formula, symmetry, functional, result, experiment
Fe2BaGeN2, "P21/m, monoclinic", r²SCAN, mean Ba Bader volume 27.0 Å3; mean Fe Bader volume 11.5 Å3; mean Ge Bader volume 27.3 Å3; mean N Bader volume 16.8 Å3, -
NpRb2I5Cl, "I4mm, tetragonal", r2SCAN+rVV10 shifted to the HSE06 gap, n⊥c (λ = 589 nm) 2.15; refractive index nc at 589 nm 2.17, -
intermetallic Ag2Zn2Sn, "P4/mbm, tetragonal", r²SCAN, shear modulus G 16.5 GPa; Young modulus 46.3 GPa; Poisson's ratio σ 0.40; density 8.49 g/cm3; bulk modulus (K) 79.7 GPa; A^U 3.2, -
Au8Zn2Sn, C2/m, r²SCAN, formation energy -0.10 eV/atom, -
intermetallic Rh2CuZn6, "C2/m, monoclinic", r²SCAN, Cu–Zn nearest-neighbor distance 2.56 Å; first-neighbor distance r(Zn–Zn) 2.56 Å; Rh–Zn nearest-neighbor distance 2.58 Å, -
Pd2CaAsP, "I4mm, tetragonal", r²SCAN, wavelength of the dip in reflectivity 450 nm; dip reflectance 39 %, -
intermetallic WCrAl2, "P4mm, tetragonal", r²SCAN, volume per atom 14.1 Å3/atom, -
skippenite (Bi2TeSe2), R-3m, HSE, "theoretical direct band gap 1.20 eV; theoretical band-gap energy (incl. SOC) 0.18 eV; theoretical direct gap Eg,dir with spin-orbit coupling included 0.18 eV", "Bi2TeSe2 (alloy, R-3m): band gap = 0.25 eV (ARPES at 10-80 K)"
BaZrBi2, R-3m, HSE, theoretical bandgap 0.00 eV, -
Rh2Mg4GeSi, "P-6m2, hexagonal", r²SCAN, mean Mg Bader volume 6.5 Å3; mean Rh Bader volume 33.1 Å3; mean Ge Bader volume 22.4 Å3; mean Si Bader volume 21.4 Å3, -
lanthanum molybdenum chromium carbide (La2MoCrC3), "Cm, monoclinic", r²SCAN, log-log slope of magnetic moment versus volume 3.78; bulk modulus (K) 114 GPa, -
yttrium manganese silicide (YMnSi2), "P21/m, monoclinic", r²SCAN, plasma frequency ωp 2.62 eV; root-mean-square Fermi velocity 3.39 ×10⁵ m/s; resistivity–mean free path product (ρλ) 25.4 ×10⁻¹⁶ Ω m²; min. plasma freq. 2.18 eV; largest principal plasma frequency 3.02 eV; ρ0λ along the best axis 20.2 ×10⁻¹⁶ Ω m², -
Sr3Mn2WO9, P-3m1, r2SCAN+U, "Mn 3d orbital occupancy per atom 4.9; manganese 3d band centre (filled states only, Fermi level at zero) -4.10 eV; W 5d orbital occupancy per atom 3.0; tungsten 5d band centre (filled states only, Fermi level at zero) -6.39 eV; O 2p orbital occupancy per atom 5.1; oxygen 2p band centre (filled states only, Fermi level at zero) -4.08 eV", -
Sc2Pt3Si2, Pbam, r²SCAN, Sc 3d PDOS at EF (states/eV/Sc atom) 0.25; Pt 5d PDOS at EF (states/eV/Pt atom) 0.090; Si 3p PDOS at EF (states/eV/Si atom) 0.13, -
Fe2Ba3Ge4O14, "C2, monoclinic", r2SCAN+U, effective mass of electrons 33.00 m₀, -
NbAsPCl13, "Cmc21, orthorhombic", r2SCAN+rVV10, normalized first moment of the occupied Cl 3p projected density of states about the VBM -2.14 eV, -
cesium nickel cadmium hydride (Cs2NiCdH6), "Fm-3m, cubic", r²SCAN, energy above the convex hull 78 meV/atom; cohesive energy (E_coh) 2.27 eV/atom; density 4.24 g/cm3, -
intermetallic ScAu6Zn6, "Immm, orthorhombic", r²SCAN, volume-normalized absorption cross section of a small nanosphere in water (400–700 nm) 16 μm²/μm³; volume-normalized absorption cross section of a small nanosphere in water (700–1350 nm) 3.3 μm²/μm³, -
strontium nickel tin oxide (SrNi2Sn2O7), "I4/mmm, tetragonal", r2SCAN+U shifted to the HSE06 gap, "E_onset (direct absorption, α = 1/μm) 4.01 eV; theoretical excess of the optical onset over the energy gap 0.75 eV; E_onset (direct absorption, α = 10/μm) 5.17 eV; coefficient of direct absorption for 589 nm light 0.00 per μm; theoretical maximum power conversion efficiency of a 0.5 μm thick solar cell from direct absorption 0.1 %", -
C8H13NO3, P-1, r2SCAN+rVV10 shifted to the HSE06 gap, refractive index at 589 nm in a direction 22° from the b axis 1.58; n at 589 nm along the indicatrix axis 30° from the crystallographic c axis 1.60; index of refraction at 589 nm along a principal axis tilted 52° from a 1.75, -
intermetallic CaAgSn, "P-6m2, hexagonal", r²SCAN, ε2^inter(0.5 eV) 14; ε2^inter(0.75 eV) 5.4; ε2^inter(1 eV) 0.66; ε2^inter(1.25 eV) 3.5; ε2^inter(1.5 eV) 4.3; ε2^inter(2 eV) 26, -
intermetallic Mg3NiCu2, "Cmmm, orthorhombic", r²SCAN, width of the photon-energy range with hyperbolic dispersion 0.00 eV; average interband contribution to Im(ε) in the 800–2500 nm range 24, -
WCrLaCaO6, "Pc, monoclinic", r2SCAN+U, mean Ca Bader volume 11.6 Å3; mean La Bader volume 17.2 Å3; mean Cr Bader volume 7.5 Å3; mean W Bader volume 10.7 Å3; mean O Bader volume 12.2 Å3, -
RbRhF4, C2/c, r²SCAN, energy offset between the first and second valence bands 0.00 eV, -
LaScP2O8, "P-3m1, trigonal", HSE, theoretical direct band gap 5.86 eV; theoretical band-gap energy (incl. SOC) 5.87 eV, -
yttrium zirconium nitride (YZr5N6), "C2/m, monoclinic", r²SCAN, visible light transmittance of a 10 nm film 77 %; width of the photon-energy range with hyperbolic dispersion 0.00 eV; average interband contribution to Im(ε) in the 800–2500 nm range 10, -
RbMo6Se7, R-3, r²SCAN, Mo–Se nearest-neighbor distance 2.52 Å; Rb–Se nearest-neighbor distance 3.56 Å, -
Ba3Sb4O, "P21/c, monoclinic", r2SCAN+rVV10, B0 30 GPa, -
samarium nickel germanide (SmNiGe), "Pnma, orthorhombic", r²SCAN, magnitude of the Ge quadrupole coupling constant 27.8 MHz; highest-frequency Ge NQR line 4.61 MHz, -
strontium calcium aluminum oxide (SrCaAl4O8), "Imm2, orthorhombic", r²SCAN, B0 97 GPa, -
VC10N2H8F3, "I222, orthorhombic", r2SCAN+rVV10, B0 40 GPa, -
Ca2Sr2As2O, "I4/mmm, tetragonal", r2SCAN+rVV10 shifted to the HSE06 gap, "long-wavelength refractive index 2.59; ε∞ 6.73; refractive index n (λ = 589 nm) 2.92; Δn(λ → ∞) 0.078; optical anisotropy Δn (589 nm) 0.130; E_onset (direct absorption, α = 1/μm) 1.79 eV", -